Calculated properties

- EuIG (europium iron garnet): r2SCANh unit-cell edge length a 12.462 angstrom; vs lab value: a = 12.498 Å (garnet)
- chalcostibite copper antimony disulfide: MS2 unit-cell edge length a 6.046 angstrom, lattice parameter b 3.797 angstrom, unit-cell edge length c 14.251 angstrom; vs lab value: a = 6.021, b = 3.802, c = 14.501 Å (orthorhombic chalcostibite, powder XRD, on the paper's own axes)
- calcite (calcium carbonate): revTPSS unit-cell edge length a 5.022 angstrom, unit-cell edge length c 17.144 angstrom; vs lab value: a = 4.988, c = 17.052 Å (calcite, 298 K, powder XRD)
- perovskite KCuF3 (I4/mcm): BEEF-vdW unit-cell edge length a 6.103 angstrom, unit-cell edge length c 7.997 angstrom; vs lab value: a = 5.86, c = 7.853 Å (diffraction)